{"compound": "W3MoS3Se5", "space_group": "P3m1", "system": "+1% biaxial strain in the (0001) plane", "method": "rVV10", "volume [Å3/atom]": 20.6}
{"compound": "BeZn3Te4", "space_group": "P3m1, no. 156", "method": "GLLB-SC", "theoretical band gap [eV]": 2.39}
{"compound": "CsRbOsO2F4", "space_group": "Cm, no. 8", "system": "biaxially strained by -1.5% in the (001) plane", "method": "GGA-PBEsol", "remark": "doubtful", "average ε∞": 2.737, "long-wavelength refractive index n∞ averaged over polarisation directions": 1.654}
{"compound": "CaFeOS", "space_group": "Cmc2_1, no. 36", "system": "lattice parameters set to CaCoOS values", "method": "HSE", "magnetization M [μB per atom]": 0.00}
{"compound": "ordered Hf0.25Zr0.75Cl2", "space_group": "R3m, no. 160", "method": "LDA", "theoretical min. direct gap [eV]": 0.830}
{"compound": "La2GaAl2Ge", "space_group": "P-6m2, no. 187", "system": "biaxially strained by -0.5% in the (0001) plane", "method": "HSE", "remark": "without LO-TO splitting", "highest-frequency Γ mode without LO–TO splitting [cm⁻¹]": 360}
{"compound": "InBAl3Sb5", "space_group": "Imm2, no. 44", "method": "PET-OMat-S (machine-learned potential)", "Hill-averaged shear modulus GH [GPa]": 27.11, "E_VRH [GPa]": 69.13, "Hill-averaged Poisson ratio": 0.275, "Vickers hardness HV from an empirical formula [GPa]": 4.093, "longitudinal wave velocity of the polycrystalline aggregate [km s⁻¹]": 4.313, "transverse sound velocity vt of the polycrystalline aggregate [km s⁻¹]": 2.401}
{"compound": "δ-RbPbI3", "method": "r²SCAN", "highest phonon frequency at q = 0 for the cell used in the calculation [cm⁻¹]": 118.7}
{"compound": "Y2Sc2O", "space_group": "P4/mmm, no. 123", "method": "GGA-PBEsol", "c33 [GPa]": 152.8, "c44 [GPa]": 60.60, "intraband plasma frequency ωp (isotropic average) [eV]": 3.520, "basal-plane Drude plasma energy ħω_p [eV]": 3.449, "c-axis Drude plasma frequency [eV]": 3.658, "bulk resistivity × MFP, directional mean [10⁻¹⁶ Ω m²]": 12.50}
{"compound": "CaSeO4", "space_group": "I4_1/amd, no. 141", "method": "PET-OMAD-S (machine-learned potential)", "volume [Å3/atom]": 13.7}
{"compound": "PbVAsO6", "space_group": "P312, no. 149", "method": "GGA-PBEsol", "hole conductivity effective mass (directional harmonic mean) [m_0]": 0.528, "Hill-averaged shear modulus GH [GPa]": 45.33, "E_VRH [GPa]": 119.7, "c11 [GPa]": 241.5, "c12 [GPa]": 129.2}
{"compound": "CaGe2Zn2", "space_group": "I4/mmm, no. 139", "method": "HSE12", "volume [Å3/atom]": 19.6, "lab value": "volume = 19.23 Å³/atom (diffraction)"}
{"compound": "CaLaCu2As2", "space_group": "P-3m1", "method": "GGA-PBEsol", "heat of formation [eV/atom]": -0.89}
{"compound": "SrZn2AlSi", "space_group": "I4mm", "method": "LAK", "N(E) within ~0.2 eV of EF [states/eV per atom]": 0.223}
{"compound": "Li2GeO3", "space_group": "Cc, no. 9", "method": "rigid-ion Morse (force field)", "volume [Å3/atom]": 10.9, "lab value": "Li2GeO3 (Cmc21): volume = 10.66 Å³/atom (diffraction)"}
{"compound": "MgZn2SeTe2", "space_group": "Imm2, no. 44", "system": "[100]–[010] shear strain: +6.75%", "method": "r²SCAN", "frequency of the lowest Γ-point optical mode (negative values denote imaginary frequencies) [cm⁻¹]": 57.25, "average ε∞": 6.410, "long-wavelength refractive index n∞ averaged over polarisation directions": 2.532}
{"compound": "Co2NiIn3", "space_group": "P4/mmm, no. 123", "method": "BLYP", "magnetization M [μB per atom]": 0.20}
{"compound": "MgSn5", "space_group": "P-62m", "system": "+1.5% uniaxial strain along [0001]", "method": "r²SCAN", "remark": "doubtful", "energy difference ΔE with respect to the unstrained lattice [meV atom⁻¹]": 1.268}
{"compound": "Ca2HgF6", "space_group": "Immm, no. 71", "system": "biaxially strained by +1.2% in the (001) plane", "method": "GGA-PBEsol", "frequency of the lowest Γ-point optical mode (negative values denote imaginary frequencies) [cm⁻¹]": 89.39, "average ε∞": 2.725, "long-wavelength refractive index n∞ averaged over polarisation directions": 1.651}
{"compound": "Ag2Zn3", "space_group": "P-3m1, no. 164", "method": "r2SCAN+SOC", "N(E) within ~0.2 eV of EF [states/eV per atom]": 0.338}
{"compound": "YScSe2O6F2", "space_group": "Pm, no. 6", "method": "DSH", "theoretical band gap [eV]": 7.10}
{"compound": "ordered In0.5Al0.5N", "space_group": "R3m, no. 160", "system": "biaxially strained by -1.5% in the (10-10) plane", "method": "LAK", "theoretical min. direct gap [eV]": 1.617, "lab value": "In0.5Al0.5N (alloy, wurtzite, P63mc): optical gap = 2.56 eV (film, sputtered on sapphire, degenerate n-type 10^20-10^21 cm-3, Burstein-Moss shifted)"}
{"compound": "ZnCuSb2", "space_group": "Amm2, no. 38", "method": "PET-OMat-S (machine-learned potential)", "incompressibility [GPa]": 47}
{"compound": "K2InCoO4", "space_group": "Cm", "method": "r2SCAN+rVV10", "magnetization M [μB per atom]": 0.00}
{"compound": "Ga4P3As", "space_group": "P3m1", "method": "GGA-PBEsol", "remark": "without LO-TO splitting", "highest-frequency Γ mode without LO–TO splitting [cm⁻¹]": 374}
{"compound": "Ba2Sr2Ti2Te3Se5", "space_group": "P1, no. 1", "method": "HSE", "average nearest-neighbor distance for tellurium atoms [angstrom]": 2.614}
{"compound": "Sr8RuRh3", "space_group": "Pm-3m, no. 221", "method": "r²SCAN", "Hill-averaged Poisson ratio": 0.335, "longitudinal wave velocity of the polycrystalline aggregate [km s⁻¹]": 3.244, "transverse sound velocity vt of the polycrystalline aggregate [km s⁻¹]": 1.615, "elastic Debye temperature θD [K]": 169.8}
{"compound": "La3Y2Ta2O12", "space_group": "Cm, no. 8", "method": "r2SCAN+D3(BJ)-ATM", "energy of mixing ΔE_mix (reference states: La5Ta2O12 and Y5Ta2O12, both in space group C2/m) [meV atom⁻¹]": 25.80}
{"compound": "IrTiCu6", "space_group": "P4/mmm, no. 123", "method": "GGA-PBEsol", "remark": "without LO-TO splitting", "highest-frequency Γ mode without LO–TO splitting [cm⁻¹]": 252}
{"compound": "BaSrZnGe", "space_group": "R3m, no. 160", "method": "vdW-DF3-opt2", "theoretical band gap [eV]": 0.00}
{"compound": "Sc4Co", "space_group": "P-1", "method": "vdW-DF3-opt1", "N(E) within ~0.4 eV of EF [states/eV per atom]": 1.170}
{"compound": "BaSrBi10", "space_group": "C2/m", "system": "+4.5% shear strain between [010] and [100]", "method": "r²SCAN", "remark": "doubtful: it relaxed to a cell whose proportions differ from the given one's by over 8%; without LO-TO splitting", "highest-frequency Γ mode without LO–TO splitting [cm⁻¹]": 129}